First-principles data

Crystal; Space group; Case; Functional; Remark; Result; expt.
cubic ZrPtPdIn; No. 216; neutral zirconium-on-platinum antisite defect, 32-atom cell; r²SCAN+SOC; -; density of states within about 0.4 eV of the Fermi energy 0.588 states/eV per atom; -
tetragonal ZrAu2Al2; No. 129; -; HISS; -; density of states within about 0.2 eV of the Fermi energy 0.303 states/eV per atom; -
V8Rh; I4/mmm; Fe substituting for V (next to 8 V), 1 in 24; r²SCAN+rVV10; -; substitution energy E_sub -0.08 eV; -
tetragonal Ti6Cu5Al; No. 99; -; PBEsol; -; density of states within about 0.4 eV of the Fermi energy 0.585 states/eV per atom; -
trigonal Hf4ZrSe6Te4; No. 156; arsenic incorporated on the tellurium sublattice (site 2 of 4), 1 in 12; SCAN+rVV10; -; density of states within about 0.4 eV of the Fermi energy 0.192 states/eV per atom; -
AgCu4In; F-43m; neutral Cu-on-Ag antisite, 24-atom cell, from the pure elements; r²SCAN+D3(BJ); -; formation energy E_f 0.35 eV; -
AuZn5; P21/m; -; PBEsol; -; cell volume per atom 14.6 Å^3/atom; -
monoclinic MgAu3Cu; No. 15; neutral vacant magnesium site, 30-atom cell, from the pure elements; PBEsol; -; formation energy E_f 2.03 eV; -
D0c Pt3Al; -; cobalt incorporated on the aluminum sublattice, 1 in 8; N12; doubtful; total spin magnetic moment of the cell 3.322 Bohr magnetons; -
monoclinic Ti2Se; No. 12; -; r2SCAN; -; cell volume per atom 18.2 Å^3/atom; Ti2Se (Pnnm): volume = 16.46 Å³/atom (diffraction)
MnI4; P-1; Re substituting for Mn, 1 in 6; rVV10; -; "length of lattice vector a 6.915 Å; b lattice parameter 7.484 Å; c lattice constant 7.494 Å; average distance from the dopant site to its 6 nearest neighbors 2.746 Å; ΔV_atom/V_atom 0.553 %"; -
rhombohedral Hf3Ru4Al; No. 166; neutral aluminum-on-hafnium antisite defect (14-fold site), 32-atom cell; r²SCAN+SOC; -; density of states within about 0.4 eV of the Fermi energy 0.451 states/eV per atom; -
tetragonal BiOCl; P4/nmm; sheet, 2 layers; rSCAN; -; ionization potential (IP) 7.76 eV; -
tetragonal MgZrNi2Bi2; No. 122; (110)-oriented surface, 8.7 Å film; r2SCAN; -; ionization potential (IP) 3.96 eV; -
rhombohedral Pd2Sn4Sb; No. 166; -; HISS; -; density of states within about 0.4 eV of the Fermi energy 0.371 states/eV per atom; -
monoclinic NaAlAsO4F; No. 15; -; optPBE-vdW; doubtful: it includes the strain energy of another functional's geometry; formation energy per atom -2.38 eV per atom; -
hexagonal MoTiTe4; No. 187; neutral lithium at an interstitial site, 24-atom cell, from the pure elements; r²SCAN+rVV10; -; formation energy E_f -1.25 eV; -
Sr2MnTe2F2; P-4m2; -; PBEsol; -; maximum local spin moment 3.996 Bohr magnetons; -
trigonal Hf3TiS4Se4; No. 164; chlorine incorporated on the sulfur sublattice (site 2 of 2), 1 in 12; r²SCAN+D3(BJ); -; substitution energy E_sub 0.02 eV; -
tetragonal MgZn2Te3; No. 119; (100)-oriented surface, 4.4 Å film; MS0; -; conduction band minimum below the vacuum level 3.12 eV; -
monoclinic La4Co2Sn5; No. 12; -; BLYP; doubtful: it includes the strain energy of another functional's geometry; formation energy per atom -0.42 eV per atom; -
rhombohedral Sr2CaIn4O9; No. 155; -; PBEsol; -; average electron effective mass 0.29 m₀; -
Sr3AgIn; -; (001) thin film, about 11 Å thick ({110} on the underlying tetragonal axes), with Sn for the outermost In; HSE06; doubtful; density of states within about 0.2 eV of the Fermi energy 0.574 states/eV per atom; -
orthorhombic K2LiAlP2; No. 72; -; PBEsol; -; formation energy per atom -0.65 eV per atom; -
monoclinic Ta2Pd4AgHg2; No. 12; -; vdW-DF; doubtful: it includes the strain energy of another functional's geometry; mixing energy relative to Ta2Pd4Hg3 and Ta2Pd4Ag3 in the C2/m structure 1.356 meV per atom; -
trigonal CoAuSn2; No. 164; -; optB86b-vdW; doubtful: it includes the strain energy of another functional's geometry; formation energy per atom -0.17 eV per atom; -
rhombohedral LaNiCuGa; No. 160; -; PET-OMat-S (machine-learned potential); -; softest optical mode frequency at q = 0 (negative if unstable) 80.64 1/cm; -
CsMnTe2; P-1; Mg substituting for Mn, 1 in 8; PBE0; -; "total spin magnetic moment of the cell 3 Bohr magnetons; maximum local spin moment 4.211 Bohr magnetons"; -
tetragonal Pt4Sn; No. 87; (100)-oriented surface, 9.4 Å film; PET-OMat-S (machine-learned potential); -; surface formation energy 1.27 J m-2; -
Al7BSb8; Imm2; -; HSE06; -; cell volume per atom 29.3 Å^3/atom; -
orthorhombic Ga2Al3P4As; No. 44; (010)-oriented surface, 7.8 Å film; PBEsol; -; conduction band minimum below the vacuum level 4.37 eV; -
tetragonal Sr6Sb3O2; No. 139; (101)-oriented surface, 4.9 Å film; r2SCAN; -; surface formation energy 0.57 J m-2; -